Computed values

Compound  Space group  Case  experiment  Theory  Remark  Result
Zr5SSe9  Cm  -  -  rev-vdW-DF2  -  volume 24.9 Å³ per atom
gamma-molybdenum monocarbide  No. 187  Ni dopant on a Mo site (Ni_Mo), 1 out of 18  -  GGA-PBEsol  -  substitution energy 3.16 eV
Be12Ti  I4/mmm  Sc substituting for Ti, 1 in 4  -  GGA-PBEsol  -  density of states within about 0.4 eV of the Fermi level 0.198 states/eV per atom
Sr2NiH5  I4mm  neutral Sr interstitial, 32-atom cell, from the pure elements  -  HSE06 hybrid DFT  doubtful: it includes the strain energy of another functional's geometry  defect formation energy 1.57 eV
Mo1 N2 Zr1  No. 187  P dopant on a N site (P_N) (next to 3 Mo and 2 Zr), 1 out of 16  -  r2SCAN meta-GGA  -  lattice constant a 3.666 Å; lattice constant c 4.546 Å; mean distance from the doped site to its 5 nearest neighbours 2.377 Å; change in volume per atom 3.249 %
Cu2AlGaO4  P2/m  -  CuAl0.5Ga0.5O2 (alloy, R-3m): band gap = 2.84 eV (optical absorption)  r2SCAN+D3(BJ)  -  theoretical band gap 1.78 eV
C3 Ta2 Ti2  No. 2  Sc dopant on a Ta site (Sc_Ta), 1 out of 8  -  SevenNet-l3i5 (machine-learned potential)  -  substitution energy -0.24 eV
Fe2 Ge1  -  film, in (10-10) orientation,, ~11 Å thick  -  HSE06 hybrid DFT  -  net moment 1.86 μB per atom
Ca1 P2 Pd4  No. 136  Sc dopant on a Ca site (Sc_Ca), 1 out of 4  -  HSE06 hybrid DFT  doubtful: it relaxed to a cell whose proportions differ from the given one's by over 8%  density of states within about 0.4 eV of the Fermi level 0.337 states/eV per atom
Hf2Te3SCl4  Cm  -  -  r2SCAN+D3(BJ)  -  energy of formation -1.40 eV per atom
Ni4 O8 Zn1  No. 166  Co dopant on a Ni site (Co_Ni) (site 1 of 2), 1 out of 8  -  GGA-PBEsol  not the ground state; doubtful  substitution energy -0.54 eV
Cd3 Cl2 O2  No. 14  -  -  r2SCAN meta-GGA  -  theoretical smallest direct gap 1.883 eV
Co5 Cr1  No. 38  (010) facet, 7.4 Å thick film  -  r2SCAN meta-GGA  doubtful  work function 4.43 eV
Ca1 Sn1 Sr2 Te4  No. 10  Al dopant on a Sn site (Al_Sn), 1 out of 4  -  GW (G₀W₀@r2SCAN)  -  theoretical gap between filled and empty levels 0.706 eV
ordered Hg0.4Zn0.6Se0.6Te0.4  No. 8  (010) facet, 6.3 Å thick film  -  HSE06 hybrid DFT  -  theoretical smallest direct gap 2.058 eV
TaW3S7Te  P3m1  -  -  BEEF-vdW  -  density of states within about 0.4 eV of the Fermi level 0.219 states/eV per atom
Ge1 P3 S4 Y8  No. 166  neutral S-site vacancy (V_S) (site 1 of 2), 32-atom supercell  -  r2SCAN meta-GGA  -  mean outward shift of the defect site's first shell of neighbours 0.001 Å; largest shift of a host atom 0.026 Å
Hf2ZrSnS8  C2/m  sheet, 3 layers  -  r2SCAN+D3(BJ)-ATM+SOC  -  mean electron mass 0.39 electron masses
CaAl2O4  P21/m  Ag substituting for Al (site 2 of 2), 1 in 8  -  HSE06 hybrid DFT  -  theoretical widest gap near the Fermi level 3.207 eV; theoretical gap between filled and empty levels 2.338 eV
ordered In0.2Ga0.4Al0.4P  No. 119  (100) facet, 3.9 Å thick film  -  DFT-LDA  -  theoretical smallest direct gap 1.672 eV
Ag1 Pt1 Sc1  No. 11  -  -  r2SCAN meta-GGA  -  volume 17.9 Å³ per atom
cadmium tin phosphide chalcopyrite  -  Sc dopant on a Cd site (Sc_Cd), 1 out of 8  -  MACE-MPA-0 (machine-learned potential)  -  substitution energy -1.35 eV
Be4 Cd1 Te5  No. 119  -  -  N12  doubtful: it includes the strain energy of another functional's geometry  energy of formation -0.25 eV per atom
As1 Ba2 Pd6 Si1  No. 166  (10-10) facet, 7.7 Å thick film  -  GGA-PBEsol  -  surface energy 1.09 J/m²